We ran r²SCAN on N6 Ta1 Y5 (C2/c) and found that its bulk modulus K is 193 GPa.
When F40 Li1 Ni7 Ti1 Y7 (P1) is calculated with r²SCAN+U, the bulk modulus K is 59 GPa.
We ran r²SCAN on TaSi2 (Fddd) and found that its bulk modulus K is 175 GPa. Experimentally, TaSi2 (P6422) has a bulk modulus of 192.5 GPa (295 K, resonant ultrasound spectroscopy).
We ran r²SCAN on Ba3Mg4Si4 (Immm) and found that its bulk modulus K is 46 GPa.
When Bi1 O12 P3 Ti1 (R-3) is calculated with r²SCAN+U+rVV10, the bulk modulus K is 61 GPa.
When Pt5Cd3 (Pmmm) is calculated with r²SCAN, the bulk modulus K is 181 GPa.
We ran r²SCAN+rVV10 on F2 Ge1 (P2_12_12_1) and found that its bulk modulus K is 20 GPa.
When Nb2 Ni7 (C2/m) is calculated with r²SCAN, the bulk modulus K is 228 GPa.
We ran r²SCAN on CaCu7O12 (Im-3) and found that its bulk modulus K is 198 GPa.
When As2 Cs1 Ni4 (Cmmm) is calculated with r²SCAN, the bulk modulus K is 57 GPa.
We ran r²SCAN on As3 F1 O12 Sr5 (P6_3/m) and found that its bulk modulus K is 76 GPa.
When Ca2 O7 U2 (Fd-3m) is calculated with r²SCAN, the bulk modulus K is 107 GPa.
We ran r²SCAN+rVV10 on As2 Cd2 Sr1 (P-3m1) and found that its bulk modulus K is 55 GPa.
We ran r²SCAN+rVV10 on CdZnTe2 (P-4m2) and found that its bulk modulus K is 47 GPa.
We ran r²SCAN on Al2 B1 Ru2 Sr1 (P4/mmm) and found that its bulk modulus K is 114 GPa.
We ran r²SCAN on Al1 Co7 O12 (R-3) and found that its bulk modulus K is 277 GPa.